Sc2SeTe2 (R3m, rhombohedral) | LDA | hole mass (harmonic mean over directions): 0.240 m_e | shear modulus (Hill average): 23.39 GPa | Young's modulus (Hill average): 58.45 GPa | elastic constant C11: 92.12 GPa | elastic constant C12: 24.63 GPa
aluminum phosphide (AlP), free-standing 2D crystal | HSE06 | theoretical smallest direct gap: 3.438 eV
Zr2Ni (I4/mcm, tetragonal), (001)-plane biaxial strain: +2.4% | SCAN | volume: 19 Å³ per atom; vs experimental value: unstrained Zr2Ni (I4/mcm): volume = 18.47 Å³/atom (diffraction)
bismuth telluride (Bi2Te3) (R-3m, rhombohedral), (0001)-plane biaxial strain: +1% | mBJ | theoretical smallest direct gap: 0.470 eV; vs experimental value: unstrained Bi2Te3 (R-3m): smallest direct gap = 0.18 eV